crystal	symmetry	case	theory	remark	result	experimental value
orthorhombic NaBa2Ni3O6	Fmmm	Na_{i}^× center, 24 atoms per supercell	HISS	-	theoretical largest energy gap near the Fermi level 2.060 eV; theoretical HOMO-LUMO energy gap ΔEHL 1.560 eV; total spin magnetic moment of the cell 1 Bohr magnetons; maximum site-projected spin moment 0.531 Bohr magnetons	-
cubic tungsten trioxide	-	Pt_{W} center, Pt doping level: 25%	DD-PBE0	-	theoretical largest energy gap near the Fermi level 1.722 eV; theoretical HOMO-LUMO energy gap ΔEHL 0.000 eV; total spin magnetic moment of the cell 2 Bohr magnetons; maximum site-projected spin moment 0.574 Bohr magnetons	undoped WO3 (phase not stated): band gap 2.7 eV (indirect, approximate)
monoclinic Mg2ZnS3	Cc	Cu_{Zn} center, 1 out of 6	B3LYP	-	theoretical largest energy gap near the Fermi level 2.554 eV; theoretical HOMO-LUMO energy gap ΔEHL 1.657 eV; total spin magnetic moment of the cell 1 Bohr magnetons; maximum site-projected spin moment 0.530 Bohr magnetons	-
tetragonal BaAu2O2	I41/amd	-	optB86b-vdW	-	theoretical largest energy gap near the Fermi level 1.627 eV; theoretical HOMO-LUMO energy gap ΔEHL 1.627 eV	-
orthorhombic GaBP2	Pmc21	As_{P} center (site 2 of 2), 1 out of 16	HSE06	-	theoretical largest energy gap near the Fermi level 0.925 eV; theoretical HOMO-LUMO energy gap ΔEHL 0.925 eV	-
monoclinic CsRbSb2S4	C2	Va_{Cs}^× center, 32 atoms per supercell	HSE06	-	theoretical largest energy gap near the Fermi level 2.470 eV; theoretical HOMO-LUMO energy gap ΔEHL 0.000 eV	-
rock-salt CaO	Fm-3m	-	SCAN	-	theoretical largest energy gap near the Fermi level 4.161 eV; theoretical HOMO-LUMO energy gap ΔEHL 4.161 eV	band gap 7.0 eV
orthorhombic Ga2AlAs3	C2221	Zn_{Ga} center (site 1 of 2), 1 out of 8	PBEsol	doubtful: it relaxed to a cell whose proportions differ from the given one's by over 8%	theoretical largest energy gap near the Fermi level 0.869 eV; theoretical HOMO-LUMO energy gap ΔEHL 0.000 eV	-
WMoS2Se2	-	Br_{Se} center (next to 2 Mo and 1 W) in a sheet, 1 out of 12	PBEsol	-	theoretical largest energy gap near the Fermi level 1.398 eV; theoretical HOMO-LUMO energy gap ΔEHL 0.000 eV	-
BaZnTe2O7	Ama2	-	PBEsol	-	theoretical largest energy gap near the Fermi level 1.805 eV; theoretical HOMO-LUMO energy gap ΔEHL 1.805 eV	-
cristobalite-type germanium dioxide	P41212	-	HSE06	-	theoretical largest energy gap near the Fermi level 5.465 eV; theoretical HOMO-LUMO energy gap ΔEHL 5.465 eV	GeO2 (amorphous): optical gap 5.6 eV (absorption edge, fused glass)
spinel magnesium orthogermanate	-	P_{O} center, 1 out of 32	BLYP	-	theoretical largest energy gap near the Fermi level 1.465 eV; theoretical HOMO-LUMO energy gap ΔEHL 0.000 eV	Mg2GeO4 (spinel, Fd-3m): optical gap 5.1 eV (film, spectroscopic ellipsometry)
rhombohedral Fr2HCl	R-3m	-	r²SCAN	-	theoretical largest energy gap near the Fermi level 3.115 eV; theoretical HOMO-LUMO energy gap ΔEHL 3.115 eV	-
MgVO3	Cmcm	Ge substituting for Mg, 1 in 8	PBE0-1/3	-	theoretical largest energy gap near the Fermi level 4.743 eV; theoretical HOMO-LUMO energy gap ΔEHL 4.743 eV; total spin magnetic moment of the cell 8 Bohr magnetons; maximum site-projected spin moment 0.820 Bohr magnetons	-
trigonal NbVI6	P-31m	Li_{i}^× center, 24 atoms per supercell	HSE06+SOC	doubtful	theoretical largest energy gap near the Fermi level 0.392 eV; theoretical HOMO-LUMO energy gap ΔEHL 0.392 eV	-
trigonal GaAl5P2As4	P3m1	Ga_{Al}^× center (site 4 of 5), 48 atoms per supercell	WC	-	theoretical largest energy gap near the Fermi level 1.228 eV; theoretical HOMO-LUMO energy gap ΔEHL 1.228 eV	-